DFT results

Co2Si-type distrontium germanide | r²SCAN | calculated band gap Eg 0.7 eV
HfSn2Se4 (Pbam, No. 55) | r2SCAN+rVV10 | calculated band gap Eg 1.0 eV
IrPd2PtCu4As (Amm2, No. 38) | r2SCAN+rVV10 | calculated band gap Eg 0.0 eV
Dy2O3 (dysprosium oxide) (R-3c, No. 167) | HSE06 (remark: 4f levels left out) | calculated band gap Eg 5.8 eV [measured: Dy2O3 (Ia-3): band gap = 4.9 eV (optical edge)]
MgZr3 (Pm-3m, No. 221) | r²SCAN | calculated band gap Eg 0.0 eV
NaInSb4 (F222) | r2SCAN+rVV10 | calculated band gap Eg 1.1 eV
chalcopyrite copper aluminum disulfide | HSE06 | calculated band gap Eg 3.2 eV [measured: band gap = 3.5 eV (chalcopyrite)]
RaAl12O19 (P6_3mc, No. 186) | HSE06 | calculated band gap Eg 6.5 eV
Cu4Hf3O8 (R-3m, No. 166) | r2SCAN+U | calculated band gap Eg 2.7 eV
K2CdGeSe2S2 (Fmm2, No. 42) | r2SCANh | calculated band gap Eg 3.1 eV
Rb3KBa4Ti4Nb4O24 (P3m1) | HSE06 | calculated band gap Eg 3.8 eV
CaW4C4 (I4/m, No. 87) | PBEsol | calculated band gap Eg 0.0 eV
Bi2CdO4 (P42/mbc) | r²SCAN | calculated band gap Eg 3.0 eV
MgGe2Si2Se2 (R-3m) | HSE06+D3 | calculated band gap Eg 1.4 eV
Ba3LaInP4 (P-43n, No. 218) | HSE06 | calculated band gap Eg 1.4 eV
Bi2Ta3Te5 (I-43m) | HSE06 | calculated band gap Eg 0.7 eV